First-principles data

PBEsol run on ordered Zn0.5Cd0.5Te (space group P-4m2) finished: cell volume per atom = 31 Å³ per atom
PBE run on LaYTa2O8 (space group P2), +2.4% biaxial strain in the (001) plane finished: cell volume per atom = 14 Å³ per atom
PBE run on InCsI2 (space group P-3m1) finished: cell volume per atom = 52 Å³ per atom
PBE run on VTa (space group P-3m1) finished: cell volume per atom = 16 Å³ per atom
LDA run on Sn2Si3 (space group Imm2), +0.5% biaxial strain in the (100) plane finished: cell volume per atom = 25 Å³ per atom
SevenNet-0+D3(BJ) (machine-learned potential) run on GaInCu2O4 (space group Pmma) finished: cell volume per atom = 13 Å³ per atom
PBEsol run on BeCd3S3Se (space group P3m1) finished: cell volume per atom = 23 Å³ per atom
PET-OMat-S+D3(BJ) (machine-learned potential) run on pyrochlore Ti2Yb2O7, biaxially strained by +1.5% in the (001) plane finished: cell volume per atom = 12 Å³ per atom; vs experiment: unstrained Ti2Yb2O7 (Fd-3m): volume = 11.68 Å³/atom (diffraction)
PET-OMat-S+D3(BJ) (machine-learned potential) run on ScYB2S6 (space group R-3) finished: cell volume per atom = 20 Å³ per atom
LDA run on TiSn2S6 (space group C2/m) finished: cell volume per atom = 20 Å³ per atom
PET-OMat-S (machine-learned potential) run on MoWCr2N4 (space group P3m1), biaxially strained by -1.2% in the (0001) plane finished: cell volume per atom = 9 Å³ per atom
PBE run on Sn4Mn4Sm3 (space group Immm) finished: cell volume per atom = 23 Å³ per atom
r²SCAN run on chalcopyrite MgSiAs2 (space group I-42d) finished: cell volume per atom = 23 Å³ per atom
PET-OMat-S (machine-learned potential) run on PtTiSi2 (space group Pmmm), -2.4% uniaxial strain parallel to [010] finished: cell volume per atom = 14 Å³ per atom
MS2 run on cubic Ag2O finished: cell volume per atom = 18 Å³ per atom; vs experiment: volume = 17.98 Å³/atom (diffraction)
PBE+D3 run on Al3B3N5P (space group P3m1), at 2 GPa finished: cell volume per atom = 10 Å³ per atom
PET-OMat-S (machine-learned potential) run on Al2Sc5N7 (space group C2/m) finished: cell volume per atom = 11 Å³ per atom
r²SCAN run on ZnPtO3 (space group Cmcm) finished: cell volume per atom = 10 Å³ per atom
MACE-MPA-0 (machine-learned potential) run on Ti4CN3 (space group Pmmm) finished: cell volume per atom = 10 Å³ per atom
PBEsol run on T′-PdLa2O4 finished: cell volume per atom = 15 Å³ per atom; vs experiment: volume = 14.82 Å³/atom (diffraction)
r²SCAN run on ZrTi9Ge6 (space group Amm2), +1.6% biaxial strain in the (010) plane finished: cell volume per atom = 17 Å³ per atom
PBE run on YScB2O6 (space group R-3) finished: cell volume per atom = 11 Å³ per atom
PBEsol run on Ce3Ga (space group Pm-3m) finished: cell volume per atom = 23 Å³ per atom
r²SCAN run on ZrC (space group R3m) finished: cell volume per atom = 16 Å³ per atom; vs experiment: ZrC (Fm-3m): volume = 12.98 Å³/atom (298 K, diffraction)